formula  symmetry  case  measured  theory  calculated band gap [eV]
rock-salt LaAs  -  -  -  DFT-PBE  0.00
GeSiC₂  P6̄m2, #187  +1.5% shear, axes [112̄0] and [0001]  -  HSE06@PBE  2.09
Mg₆SbAs₃  Cm, #8  -  -  optB88-vdW  0.68
Lu2Si2O7  C2/m  -  optical gap = 7.15 eV (10 K, exciton peak in synchrotron VUV luminescence excitation)  SCAN  5.19
InAl3As4  R3m  -  -  HSE06+D3(BJ)  1.73
BeHgS₂  P4̄m2, #115  -  -  GLLB-SC  2.25
Pd2Si  Fm-3m  -  Pd2Si (P-62m): band gap = 0 eV (a metal, no gap)  DFT-r2SCAN  0.00
CuAu-ordered InGaP₂  P4̄m2, #115  -1% (001) biaxial strain  unstrained Ga0.5In0.5P (alloy, F-43m): band gap = 1.85 eV (direct)  HSE06@PBE  1.79
rock-salt KF  -  pressurized to 15 GPa  KF (Fm-3m) at ambient pressure: band gap = 11.0 eV  GW (G0W0@PBE)  11.25
KMgSb  P4/nmm, #129  -  -  HSE06@PBE  1.91
fluorite CdF2  Fm-3m  +2.25% biaxial strain in the (001) plane, other dimensions held  unstrained CdF2 (Fm-3m): band gap = 8.0 eV (approximate value)  DFT-HSE06  5.03
LiBGeO₄  I4̄, #82  +1.6% (001) biaxial strain, out-of-plane dimension fixed  -  HSE06@PBE  6.55
wurtzite ZnS  P6₃mc, #186  -1% (0001) biaxial strain  unstrained ZnS (2H, P63mc): band gap = 3.91 eV (2 K, gap at Gamma)  PBEsol+D3  2.28
SiC  P3m1, #156  -  SiC (6H): band gap = 3.0 eV (indirect, approximate)  PBE0@PBE  2.05
Cu  -  pressurized to 4.5 GPa  Cu (Fm-3m) at ambient pressure: band gap = 0 eV (a metal, no gap)  revPBE  0.00
YNiSb  F-43m  +1.5% uniaxial strain along [001]  -  GW (G0W0@PBE)  0.83